DFT results

At the DFT-PBEsol level, cubic calcium pyrotantalate in Fd-3m, no. 227 (-4.5% [111] uniaxial strain) shows a V/N of 12.5 Å³ per atom. Experimentally, unstrained Ca2Ta2O7 (Fd-3m) has a volume of 12.67 Å³/atom (diffraction).
At the DFT (r2SCAN) level, monoclinic Ba4Tl3InAs4 in Cm, no. 8 shows a V/N of 34.1 Å³ per atom.
At the AFQMC level, hexagonal lithium chloride in P6_3/mmc, no. 194 shows an atomisation energy per atom of 3.610 eV/atom. As measured, LiCl (Fm-3m) has a cohesive energy of 3.65 eV per atom (from formation heats).
According to PET-OMAD-S (machine-learned potential), tetragonal BaCaZnAu2 in I-4m2, no. 119 has an isotropic shear modulus μ (Hill approximation) of 12.39 GPa, a Young's modulus (Voigt–Reuss–Hill average) of 34.22 GPa, an elastic stiffness constant C11 of 58.14 GPa, an elastic stiffness constant C12 of 47.28 GPa, an elastic stiffness constant C13 of 36.81 GPa and an elastic stiffness constant C33 of 72.94 GPa.
At the DFT-PBEsol level, rhombohedral SbAsN6 in R3, no. 146 shows a lowest q = 0 optical phonon frequency ν_opt (minus sign if imaginary) of 121.8 cm^-1.
According to r²SCAN+rVV10, orthorhombic CaLaAuCu in Amm2, no. 38 (fixed CaLaPdCu cell) has a computed electronic band gap of 0.00 eV.
According to optB86b-vdW, orthorhombic Zr3Ru in Immm, no. 71 has a V/N of 19.7 Å³ per atom.
According to DFT (LDA), Nb3Ir in Pm-3n has a V/N of 16.4 Å³ per atom. Measurements on it find a volume of 16.92 Å³/atom (diffraction).